Computed values

When Si (Fd-3m) is measured, the band gap is 1.12 eV (diamond structure). GW (G0W0@PBE) gives diamond cubic Si (Fd-3m) a computed band gap of 1.1 eV. GGA-PBE gives HfTaNbC3 (P3m1) (-3% uniaxial strain along [0001], other dimensions held) a computed band gap of 0.0 eV. GGA-PBE predicts that ordered Hf₀.₂₅Ti₀.₇₅O₂ (Cmmm) (-1% isotropic strain within the (001) plane) has a computed band gap of 2.0 eV. r²SCAN gives Pb₂ScBiO₆ (P4/mmm) (under an applied pressure of 3 GPa) a computed band gap of 0.3 eV. r²SCAN predicts that ordered Hf₀.₂₅Zr₀.₇₅S₂ (P-43m) has a computed band gap of 1.3 eV. GGA-PBE predicts that LaMnZn₂ (P4/mmm) has a computed band gap of 0.0 eV. In the lab, unstrained InP (sphalerite, F-43m) shows a band gap of 1.35 eV (at Γ). HSE06@PBE predicts that zinc-blende InP (F-43m) (+1.5% [110] uniaxial strain) has a computed band gap of 1.2 eV. B3LYP gives spinel ZnSc₂O₄ (under biaxial strain of +2% in the (001) plane, other dimensions fixed) a computed band gap of 5.1 eV. r²SCAN predicts that Mg₄TiSiO₈ (F-43m) has a computed band gap of 5.2 eV. LDA predicts that Pb3Zr2Se7 (I4/mmm) (on the lattice of Pb3Zr2Te7) has a computed band gap of 0.0 eV. GGA-PBE predicts that ordered WS₁.₅Te₀.₅ (Pmc2₁) (-2.4% [100] uniaxial strain) has a computed band gap of 0.8 eV. r²SCAN predicts that ordered Ge₀.₂₅Si₀.₇₅O₂ (P2/m) (-1% isotropic strain within the (010) plane) has a computed band gap of 4.9 eV. When unstrained Li3Sb (β, Fm-3m) is measured, the band gap is 1.25 eV. B3LYP gives beta-Li₃Sb (+2.4% isotropic strain within the (111) plane) a computed band gap of 1.6 eV. r²SCAN predicts that YLaSiGeO₇ (P1) (under biaxial strain of +3.6% in the (010) plane, other dimensions fixed) has a computed band gap of 4.7 eV. WC predicts that Ga2PSb (Pmm2) has a computed band gap of 0.2 eV. As measured, unstrained InGaS3 (P61) has a band gap of 2.73 eV (imaging spectroscopic ellipsometry). GW (G0W0@PBE) predicts that InGaS₃ (Cm) (+1.5% isotropic strain within the (010) plane) has a computed band gap of 1.7 eV.